First-principles data

* K2Ni12As7 (space group No. 174): GGA-PBEsol E_f -0.29 eV atom⁻¹
* ZrMoN (space group No. 129), (001) facet: the study of adsorption in HSE06+D4 (starting from r²SCAN's structures) ΔE_ads of H (HSE06-D4) 0.40 eV
* Hf5NbN6 (space group No. 12): GGA-PBEsol mean atomic volume 11.3 Å^3/atom
* MgAl2GeN4 (space group Pmn21), (010) surface: r²SCAN+rVV10 surface energy γ 2.17 J/m2
* SrNi2Pt3 (space group No. 191), (10-11) facet: r²SCAN surface energy γ 1.73 J/m2
* digadolinium carbide (space group No. 166): optB86b-vdW net magnetization 5.07 μB/atom; vs measured: saturation moment per atom = 5.2 μB (anti-CdCl2-type layered rhombohedral, single crystal, 2 K, vibrating sample magnetometry)
* Ca3Bi2Se6 (space group R-3m): r²SCAN+rVV10 ρ_calc 5.58 g/cm3, E_hull (compound itself excluded from the hull) 12 meV atom⁻¹, cohesive energy of the solid 4.00 eV atom⁻¹
* TbCuO2 (space group R-3m): r²SCAN G-modulus 35 GPa, E-modulus 97 GPa
* TaCo2B3 (space group Pnma): r²SCAN maximum local magnetic moment 1.09 μ_B, saturation magnetisation μ_0M_s 0.38 T, modulus of the electron spin polarization P(E_F) 8 %, energy gain of the FM state over the most stable alternative spin configuration 6 meV per magnetic atom
* Y6BiS4 (space group No. 63): r²SCAN+rVV10 ρ_calc 5.62 g/cm3, E_hull (compound itself excluded from the hull) 11 meV atom⁻¹, cohesive energy of the solid 5.61 eV atom⁻¹, N(E_F) 0.61 per eV per atom
* Rb2NaCeBr6 (space group No. 225): r²SCAN+rVV10 (remark: the magnetic order is undecided) net magnetization 0.10 μB/atom
* M'-lutetium tantalate (space group No. 13), calcium substituting for lutetium (Ca(Lu)): the study of a defect in DD-RSH-CAM (with r²SCAN's lattice and size correction) DD-RSH-CAM donor ionization energy 5.43 eV, defect acceptor level above the VBM (DD-RSH-CAM) 1.68 eV, DD-RSH-CAM energy separation between the deepest defect level and the nearer of the VBM and CBM 1.68 eV
* Ra2ZrS4 (space group No. 62), (010) facet: r²SCAN (remark: perhaps lowered by a distortion) surface energy γ 0.33 J/m2
* Hf2Ti2N3 (space group No. 12), (101) facet: r²SCAN WF 2.76 eV
* NaInS2 (space group No. 166): r²SCAN bulk modulus 53 GPa
* SrWN3 (space group No. 14): r²SCAN+rVV10 net magnetization 0.00 μB/atom
* Rh2Zn2B (space group Cmcm): r²SCAN mean atomic volume 12.3 Å^3/atom
* CuCd2AlS4 (space group No. 82): HSE calculated minimum direct band gap 2.22 eV, calculated SOC-corrected band gap 2.21 eV, ρ_calc 4.22 g/cm3, E_hull (compound itself excluded from the hull) 9 meV atom⁻¹
* CdBe4Te5 (space group No. 82): a search for surface states (r²SCAN) (remark: may differ on a face or cut of like energy) calculated portion of the bandgap spanned by surface states 0.34 eV, calculated in-gap extent of occupied surface states above the bulk VBM 0.00 eV, calculated in-gap extent of unoccupied surface states below the bulk CBM 0.34 eV
* MgGaAlO4 (space group No. 91): r²SCAN net magnetization 0.00 μB/atom
* V20RuSi4C7 (space group No. 8), treated as non-magnetic: r²SCAN ρ_calc 6.18 g/cm3, cohesive energy of the solid 5.86 eV atom⁻¹, N(E_F) 0.406 per eV per atom
* Mg2ZnS3 (space group Cc): r²SCAN+rVV10, without spin-orbit coupling, averaged at 300 K, over all directions mean hole effective mass m_h* 1.29 m0
* dipotassium ditelluride (space group No. 194): r²SCAN ρ_calc 3.32 g/cm3, E_hull (compound itself excluded from the hull) 24 meV atom⁻¹, cohesive energy of the solid 2.56 eV atom⁻¹, N(E_F) 0.70 per eV per atom
* ilmenite-type zinc metatitanate, sodium substituting for zinc (Na(Zn)): r²SCAN, against HSE06's band edges donor transition level below the conduction band minimum 4.29 eV, acceptor energy level E_A measured from the top of the valence band 0.48 eV, ionization energy of the deepest defect level, measured from the nearer band edge 0.48 eV
* ordered W0.5Mo0.5 (space group No. 65), (001) facet: the study of adsorption in BEEF-vdW (on RPBE's structures) standard deviation of the oxygen adsorption energy over the BEEF-vdW ensemble 0.21 eV, standard deviation of the nitrogen adsorption energy over the BEEF-vdW ensemble 0.19 eV, BEEF-vdW ensemble uncertainty in the adsorption energy difference between N and O 0.26 eV
* LaCu4 (space group I-4m2): r²SCAN E_f -0.14 eV atom⁻¹
* Bi3SbO7 (space group P-1): r²SCAN G-modulus 45 GPa, E-modulus 115 GPa
* HfTaSe (space group No. 129), (001) facet: RPBE RPBE adsorption energy of O 2.116 eV
* ordered LiTa0.75Nb0.25O3 (space group No. 146), molybdenum substituting for tantalum (Mo(Ta)): r²SCAN, against HSE06's band edges donor transition level below the conduction band minimum 1.52 eV, acceptor energy level E_A measured from the top of the valence band 3.83 eV, ionization energy of the deepest defect level, measured from the nearer band edge 1.52 eV
* Y3ThO6 (space group No. 11): r²SCAN elongation of the equilibrium morphology 1.08, ECS flatness 1.111, fractional area of the dominant set of symmetry-equivalent faces on the Wulff polyhedron 33 %, Wulff-shape surface energy Σγ_hkl A_hkl/ΣA_hkl 1.09 J/m2, ΔE_f (5 nm particle) -3.595 eV atom⁻¹, ECS sphericity 0.91
* lithium cyanide (space group No. 62): r²SCAN+rVV10 net magnetization 0.00 μB/atom
* NaSrTa2O6 (space group No. 65): r²SCAN+rVV10 E_f -3.08 eV atom⁻¹